At the DFT-r2SCAN level, Tl₄O(CO₃) (space group P2₁/m, monoclinic) shows a cell volume per atom of 20.1 A^3/atom.

At the r²SCAN+rVV10 level, CuIn₃Sb₂Te₂ (space group P4̄m2, tetragonal) shows a cell volume per atom of 32.2 A^3/atom.

According to r²SCAN+rVV10, La3ScS6 (space group Pnnm) (no spin) has a cell volume per atom of 23.4 A^3/atom.

According to DFT-r2SCAN, Hf₃N (space group P2₁/m, monoclinic) has a cell volume per atom of 17.3 A^3/atom.

At the DFT-r2SCAN level, Cs₄NaPbNS₃ (space group P1̄, triclinic) shows a cell volume per atom of 36.0 A^3/atom.

At the DFT-r2SCAN level, CuBe₂ (space group P3̄m1, trigonal) shows a cell volume per atom of 9.1 A^3/atom.

At the r²SCAN+rVV10 level, RuWO₄N (space group C2/c, monoclinic) shows a cell volume per atom of 11.0 A^3/atom.

According to DFT-r2SCAN, Zr2CrSi2 (space group P4/mbm) has a cell volume per atom of 17.1 A^3/atom.

At the DFT-r2SCAN level, Sr₂TiSiO₆ (space group P1̄, triclinic) shows a cell volume per atom of 14.7 A^3/atom.

At the r²SCAN+rVV10 level, Hg3P2 (space group R-3m) shows a cell volume per atom of 26.7 A^3/atom.

According to DFT-r2SCAN, VCr₂CAs (space group Cmcm, orthorhombic) has a cell volume per atom of 12.2 A^3/atom.

According to DFT-r2SCAN, RuWO₄ (space group P2₁, monoclinic) has a cell volume per atom of 10.8 A^3/atom.

At the DFT-r2SCAN level, ZrTa₅C₂ (space group P4/mmm, tetragonal) shows a cell volume per atom of 15.7 A^3/atom.

According to DFT-r2SCAN, TaPt (space group Pmma, orthorhombic) has a cell volume per atom of 16.2 A^3/atom.

At the r²SCAN+rVV10 level, SrLuAgTe3 (space group Cmcm) shows a cell volume per atom of 29.8 A^3/atom.

At the DFT-r2SCAN level, TiGeRuO₆ (space group P2₁/c, monoclinic) shows a cell volume per atom of 10.1 A^3/atom.

At the DFT-r2SCAN level, Cs₅KAsI₃ (space group P1, triclinic) (spin-unpolarized) shows a cell volume per atom of 64.7 A^3/atom.

At the DFT-r2SCAN level, LiSr₂IO₆ (space group I4/m, tetragonal) shows a cell volume per atom of 12.4 A^3/atom.

At the r²SCAN+rVV10 level, Au₃SbS₃ (space group R3c, rhombohedral) shows a cell volume per atom of 22.0 A^3/atom.

According to DFT-r2SCAN, MgSiF₆ (space group R3̄, rhombohedral) has a cell volume per atom of 11.2 A^3/atom.

At the DFT-r2SCAN level, Ag₂InGe (space group Pmma, orthorhombic) shows a cell volume per atom of 20.0 A^3/atom.

According to r²SCAN+U+rVV10, Li₂SnF₆ (space group P4₂/mnm, tetragonal) has a cell volume per atom of 11.0 A^3/atom.

According to DFT-r2SCAN, Al₆Ge (space group C222, orthorhombic) has a cell volume per atom of 17.1 A^3/atom.

According to r²SCAN+rVV10, Mn₂InTiTe₅ (space group P3, trigonal) has a cell volume per atom of 30.6 A^3/atom.

At the r²SCAN+U+rVV10 level, VSbO₄Se (space group P2₁2₁2, orthorhombic) shows a cell volume per atom of 14.6 A^3/atom.

According to DFT-r2SCAN, Pd7B3 (space group P63mc) has a cell volume per atom of 12.3 A^3/atom.

According to DFT-r2SCAN, Ga₂HfTaN₅ (space group Pc, monoclinic) has a cell volume per atom of 11.5 A^3/atom.

At the r²SCAN+U level, Mn₅O₈ (space group R3̄, rhombohedral) shows a cell volume per atom of 10.7 A^3/atom. As measured, Mn5O8 (C2/m) has a volume of 10.42 Å³/atom (diffraction).

At the r²SCAN+U level, CuTiO₂ (space group Pmm2, orthorhombic) shows a cell volume per atom of 11.8 A^3/atom.

At the DFT-r2SCAN level, Co₃C₂ (space group P3̄m1, trigonal) shows a cell volume per atom of 10.0 A^3/atom.

According to DFT-r2SCAN, La₂TiO₅ (space group Cmc2₁, orthorhombic) has a cell volume per atom of 15.6 A^3/atom. In the lab, La2TiO5 (Pnma) shows a volume of 15.46 Å³/atom (293 K, diffraction).

At the DFT-r2SCAN level, Ag2AlSn3Ge3 (space group Pmma) shows a cell volume per atom of 24.8 A^3/atom.